Simulation summary

Experimentally, unstrained WP2 (Cmc21) has a band gap of 0 eV (a metal, no gap).
Task: estimate the vdW-DF-cx result for WP2 (C2/m) (+1.5% uniaxial strain along [100]).
Answer: theoretical band gap 0.0 eV

In the lab, Al0.5In0.5N (alloy, wurtzite, P63mc) shows an optical gap of 2.56 eV (film, sputtered on sapphire, degenerate n-type 10^20-10^21 cm-3, Burstein-Moss shifted).
Task: estimate the HSE06 result for rhombohedral indium aluminum nitride InAlN2 (R-3m) (external pressure of 3 GPa).
Answer: theoretical band gap 3.2 eV

Q: What does PBEsol+U give for orthorhombic Cu2Cs2Cl2IBr (Amm2) (+4.5% uniaxial deformation along [001])?
A: The theoretical band gap is 2.4 eV.

Q: What does HSE06 give for tetragonal lithium yttrium gallium telluride Li2YGaTe4 (I-4)?
A: The theoretical band gap is 2.4 eV.

Q: What does LDA give for monoclinic Ta2Li intermetallic (P21/m) (external pressure of 10 GPa)?
A: The theoretical band gap is 0.0 eV.

Task: estimate the PBEsol result for monoclinic gallium aluminum selenide GaAlSe3 (Cc).
Answer: theoretical band gap 1.3 eV

Q: What does BLYP give for Cd5Zn3Se4Te4 (R3m) (remark: doubtful: so small a gap may close between the k-points)?
A: The theoretical band gap is 0.1 eV.

Task: estimate the r2SCANh result for hexagonal GeSiC2 (P-6m2) (external pressure of 4.5 GPa).
Answer: theoretical band gap 2.0 eV

Task: estimate the HISS result for Be2Zn2S3Te (Amm2) (at 4 GPa).
Answer: theoretical band gap 2.9 eV

Task: estimate the r2SCAN0 result for perovskite InLaO3 (-2.25% uniaxial deformation along [100]).
Answer: theoretical band gap 5.7 eV

Measurements on unstrained ZrO2 (tetragonal, P42/nmc) find a band gap of 5.8 eV.
Q: What does WC give for t-ZrO2 (+1.5% [100]/[001] shear strain)?
A: The theoretical band gap is 4.0 eV.

Experiment gives GaS (phase not stated) a band gap of 2.5 eV (indirect, bulk).
Task: estimate the HSE06+D3(BJ) result for monoclinic gallium sulfide GaS (C2/m).
Answer: theoretical band gap 2.6 eV